Ce2Sb (I4/mmm): theory against experiment

Lattice constant c: lab: 17.861 Å (293 K, diffraction) | calculated: DFT-PBE 17.65 Å
Lattice constant a: lab: 4.538 Å (293 K, diffraction) | calculated: DFT-PBE 4.469 Å
Volume: lab: 30.65 Å³/atom (293 K, diffraction) | calculated: MACE-MPA-0 (machine-learned potential) 29.27 Å³/atom; DFT (r2SCAN) 31.06 Å³/atom; r2SCAN+rVV10 30.31 Å³/atom; DFT-PBE 29.38 Å³/atom